AuCd-type NbPt; DFT-HSE06 (remark: without LO-TO splitting); highest optical phonon frequency at Γ: 209 1/cm
Ca4CdS6Sr [C2/m]; HISS+SOC (remark: without LO-TO splitting); highest optical phonon frequency at Γ: 279 1/cm
NbSc2Zn [P4/mmm], cell parameters taken from Sc2ZrZn; PET-MAD-S 1.6 (machine-learned potential) (remark: without LO-TO splitting); highest optical phonon frequency at Γ: 182 1/cm
AlPSiS [P3m1]; r2SCAN+D3(BJ) (remark: without LO-TO splitting); highest optical phonon frequency at Γ: 535 1/cm
Mo2S5Se3Ti2 [P3m1], applied [11-20]–[1-100] shear of +3.38%; rVV10 (remark: without LO-TO splitting); highest optical phonon frequency at Γ: 413 1/cm
Al5As3In2Sb4 [R3m]; MACE-MPA-0 (machine-learned potential) (remark: without LO-TO splitting); highest optical phonon frequency at Γ: 328 1/cm
ordered InP0.5As0.5 [R3m], +3% (0001) biaxial strain; DFT-r2SCAN (remark: without LO-TO splitting); highest optical phonon frequency at Γ: 316 1/cm
MgSe2Te3Zn4 [R3m], uniaxially strained by +2% along [1-100]; DFT-r2SCAN (remark: without LO-TO splitting); highest optical phonon frequency at Γ: 300 1/cm
AuClS2 [C222_1]; rVV10 (remark: without LO-TO splitting); highest optical phonon frequency at Γ: 605 1/cm
Ag4PdSr [P-6m2], -2% (10-10) biaxial strain; DFT-PBEsol (remark: without LO-TO splitting); highest optical phonon frequency at Γ: 224 1/cm
B2 RhAl [Pm-3m], -1% uniaxial strain along [110]; DFT-PBEsol (remark: without LO-TO splitting); highest optical phonon frequency at Γ: 300 1/cm
FrNS3 [R3m]; DFT-r2SCAN (remark: without LO-TO splitting); highest optical phonon frequency at Γ: 811 1/cm
Al4BiGaP4 [R3m]; PET-OMat-S (machine-learned potential) (remark: without LO-TO splitting); highest optical phonon frequency at Γ: 441 1/cm
AgHg2GaO4 [I-42m]; SevenNet-0 (machine-learned potential) (remark: without LO-TO splitting); highest optical phonon frequency at Γ: 562 1/cm
MgB2SiN4 [I-42m]; DFT-PBEsol (remark: without LO-TO splitting); highest optical phonon frequency at Γ: 940 1/cm
CoNiPt4 [P4/mmm], uniaxially strained by +0.75% along [100]; DFT-r2SCAN (remark: without LO-TO splitting); highest optical phonon frequency at Γ: 249 1/cm
MoS3TaTe [P3m1], +2% (0001) biaxial strain; r2SCAN+D3(BJ) (remark: without LO-TO splitting); highest optical phonon frequency at Γ: 431 1/cm
Ca2Pd3Si [R-3m], +2% biaxial strain in the (11-20) plane; DFT-r2SCAN (remark: without LO-TO splitting); highest optical phonon frequency at Γ: 247 1/cm
InGa3NP2As [Pmm2], -3% biaxial strain in the (001) plane; DFT-PBEsol (remark: without LO-TO splitting); highest optical phonon frequency at Γ: 561 1/cm
CdI6Sr2 [C2/m], cell parameters taken from Sr2MgI6; r2SCAN+rVV10 (remark: without LO-TO splitting); highest optical phonon frequency at Γ: 154 1/cm
O2Sr [C2/c]; DFT-PBEsol (remark: without LO-TO splitting); highest optical phonon frequency at Γ: 889 1/cm [experiment: O2Sr (I4/mmm): highest zone-centre phonon = 865 cm⁻¹ (powder, Raman)]
Ruddlesden-Popper Sr2TiO4 [I4/mmm], +0.5% biaxial strain in the (110) plane; rigid-ion Morse (force field) (remark: without LO-TO splitting); highest optical phonon frequency at Γ: 692 1/cm [experiment: unstrained Sr2TiO4 (I4/mmm): highest zone-centre phonon = 578 cm⁻¹ (powder, Raman)]
ordered NbAs0.5P0.5 [Pmc2_1]; DFT-PBEsol (remark: without LO-TO splitting); highest optical phonon frequency at Γ: 371 1/cm
TiFeMo [Imma]; DFT-PBEsol (remark: without LO-TO splitting); highest optical phonon frequency at Γ: 368 1/cm
PSeTa [Immm]; optB88-vdW (remark: without LO-TO splitting); highest optical phonon frequency at Γ: 343 1/cm
BCaMg2N3 [P6_3/mmc], (0001)-plane biaxial strain: -1.5%, cell clamped out of plane; DFT-r2SCAN (remark: without LO-TO splitting); highest optical phonon frequency at Γ: 1802 1/cm
Bi2MgNi2Y [P-3m1]; DFT-PBEsol (remark: without LO-TO splitting); highest optical phonon frequency at Γ: 245 1/cm
Ba2BiK2Sb [P-4m2], -2.25% (100) biaxial strain; DFT-PBEsol (remark: without LO-TO splitting); highest optical phonon frequency at Γ: 131 1/cm
Al4GaPSb4 [R3m], +2% (0001) biaxial strain; DFT-r2SCAN (remark: without LO-TO splitting); highest optical phonon frequency at Γ: 417 1/cm
AuCuO4Pb2 [P4/mmm], cell parameters taken from Ba2CuAuO4; DFT-HSE06 (remark: without LO-TO splitting); highest optical phonon frequency at Γ: 545 1/cm
ordered BBr0.5I2.5 [Pm], at 2 GPa; PET-OMat-S+D3(BJ) (machine-learned potential) (remark: without LO-TO splitting); highest optical phonon frequency at Γ: 748 1/cm
HgMg2Te5Zn2 [R3m], at 0.5 GPa; PET-OMAD-S (machine-learned potential) (remark: without LO-TO splitting); highest optical phonon frequency at Γ: 281 1/cm